| compound | symmetry | system | theory | remark | result | experiment |
|---|---|---|---|---|---|---|
| Ga2GeO5 | Imm2 | - | DFT-r2SCAN | - | V/N 10.7 Å^3/atom | - |
| Tb2Sc3S7 | C2/m | - | DFT-r2SCAN | - | degree of current spin polarization (negative when minority-spin dominated) 0.00 %; ratio of the largest to the intermediate principal plasma frequency 2.2 | - |
| Pd16Se7 | I-43m | - | DFT-r2SCAN | - | shear modulus 28 GPa; E 79 GPa | - |
| Ti3Po2O10 | P-1 | - | DFT-HSE06 | - | computed minimum vertical gap between the valence and conduction bands 4.24 eV; computed band gap including spin-orbit coupling 3.79 eV; density 6.74 g/cm^3; energy relative to the most stable decomposition products 36 meV/atom | - |
| BaS8 | C2/c | - | DFT-r2SCAN | - | magnetic moment 0.00 μ_B/atom | - |
| CaPb4Se5 | I4/m | gap: HSE06, wavelength: 365, period: 100, width: 30, height: 150 | an index that was given by hand | with an index that was given by hand | transmission of the wire grid at 365 nm 58 %; refractive index n of the film at 365 nm 4.03; imaginary part of the film's refractive index at 365 nm 2.46 | - |
| (11-21)-oriented CsCu3Se3 surface | P63/mcm | - | r2SCAN+rVV10 | perhaps lowered by a distortion | γ_surf 0.14 J/m2 | - |
| Sr7Al6HfO18 | R-3 | - | DFT-r2SCAN | - | V/N 14.0 Å^3/atom | - |
| Zn2MnO3 | Cc | - | r2SCAN+U | - | magnetic moment 0.00 μ_B/atom | - |
| Nd2BeO4 | P21/c | - | DFT-r2SCAN | - | bulk modulus B0 140 GPa | - |
| Mg4Ru3OsB16 | Pm | - | r2SCAN+rVV10 | - | formation enthalpy -0.23 eV atom⁻¹ | - |
| LaCu4P3 | P4/nmm | - | DFT-r2SCAN | - | V/N 15.4 Å^3/atom | volume 15.40 Å³/atom (90 K, diffraction) |